First-principles data

At the PBEsol level, vacancy-ordered double perovskite K₂SnBr₆ (space group Fm-3m) (+1.5% biaxial strain in the (001) plane) shows a volume of 32.7 Å³/atom.
At the Tersoff (force field) level, Ge₅Si (space group Imm2) (+0.75% biaxial strain in the (001) plane) shows a volume of 22.4 Å³/atom.
At the PBE level, TiWO₅ (space group Amm2) shows a volume of 13.2 Å³/atom.
At the r2SCAN level, CrAsO₄ (space group Cmcm) (remark: not the ground state) shows a volume of 11.1 Å³/atom.
At the rVV10 level, AgCuTcCl₆ (space group R3) shows a volume of 22.1 Å³/atom.
According to MACE-MPA-0 (machine-learned potential), ZnSiO₃ (space group Ibam) (+2% biaxial strain in the (100) plane) has a volume of 14.6 Å³/atom. Measurements on unstrained ZnSiO3 (C2/c) find a volume of 11.05 Å³/atom (diffraction).
According to SevenNet-0 (machine-learned potential), Hf3Zr2N5 (space group C2/m) has a volume of 11.9 Å³/atom.
According to r2SCAN, ordered Mg₀.₅Zn₀.₅Se (space group Cm) has a volume of 24.5 Å³/atom.
At the PET-OMat-S+D3(BJ) (machine-learned potential) level, corundum-type In₂O₃ (+1% biaxial strain in the (11-20) plane) shows a volume of 13.2 Å³/atom. As measured, unstrained In2O3 (R-3c) has a volume of 12.61 Å³/atom (diffraction).
At the MACE-MPA-0 (machine-learned potential) level, InCuO (space group Cmme) shows a volume of 17.7 Å³/atom.
At the PBEsol level, Ge₂N₂O (space group Cmc2₁) shows a volume of 13.9 Å³/atom. Measurements on it find a volume of 13.68 Å³/atom (diffraction).
At the PBEsol level, orthorhombic PtSi (at 6 GPa) shows a volume of 14.5 Å³/atom. Measurements on PtSi (Pnma) at ambient pressure find a volume of 14.79 Å³/atom (diffraction).
According to WC, Pb3VN3 (space group Cmcm) has a volume of 18.3 Å³/atom.
According to r2SCAN, rock-salt NbC has a volume of 11.2 Å³/atom. Experimentally, NbC (Fm-3m) has a volume of 11.16 Å³/atom (diffraction).
According to PBEsol, Nb4VC2N3 (space group Cm) (-2% biaxial strain in the (001) plane) has a volume of 10.1 Å³/atom.
According to PBE+U, MgMn₈O₁₃ (space group R-3) has a volume of 11.3 Å³/atom.
According to LDA, AsI3 (space group R-3) (at 2 GPa) has a volume of 32.2 Å³/atom. As measured, AsI3 (R-3) at ambient pressure has a volume of 40.19 Å³/atom (diffraction).
At the rev-vdW-DF2 level, MoVS4 (space group P-6m2) shows a volume of 17.4 Å³/atom.
According to PBE, Ga₃Al₂PAs₄ (space group R3m) (+1% uniaxial strain along [0001]) has a volume of 23.2 Å³/atom.
According to MACE-MPA-0+D3(BJ) (machine-learned potential), ZrSSe (space group P3m1) has a volume of 23.4 Å³/atom.
At the GFN1-xTB (tight binding) level, ordered Si₀.₃₇₅Ge₀.₆₂₅ (space group P3m1) shows a volume of 23.4 Å³/atom.
According to MACE-MPA-0 (machine-learned potential), Na2TaNbO6 (space group Fm-3m) has a volume of 12.8 Å³/atom.
According to PW91, NiAgAl₂ (space group R3m) has a volume of 15.0 Å³/atom.
According to rigid-ion Morse (force field), BaSr₂Zr₃O₉ (space group P-3m1) has a volume of 14.5 Å³/atom.
According to PBE+U, SrMnTaO₅ (space group C2/c) has a volume of 14.0 Å³/atom.
According to GFN1-xTB (tight binding), Ag (space group Fm-3m) has a volume of 18.9 Å³/atom. In the lab, it shows a volume of 17.05 Å³/atom (293 K, diffraction).
According to PBEsol, Ag2PdH4 (space group I4/mmm) has a volume of 10.1 Å³/atom.
According to r²SCAN+D3(BJ), defect chalcopyrite CdGa2Te4 (space group I-4) has a volume of 32.0 Å³/atom. Experiment gives CdGa2Te4 (I-4) a volume of 31.32 Å³/atom (diffraction).
According to MACE-MPA-0 (machine-learned potential), ordered Sc₀.₆Ga₀.₄N (space group C2/m) has a volume of 10.8 Å³/atom.
At the r2SCAN level, TiSnSi₂O₈ (space group Pm) shows a volume of 9.5 Å³/atom.
At the PBEsol level, Co₂PtNi (space group Pmmm) shows a volume of 11.8 Å³/atom.
At the CHGNet 0.3.0+D3(BJ) (machine-learned potential) level, Al₃NPAs (space group P3m1) (-2.4% biaxial strain in the (0001) plane) (remark: doubtful: it relaxed to a cell whose proportions differ from the given one's by over 8%) shows a volume of 16.4 Å³/atom.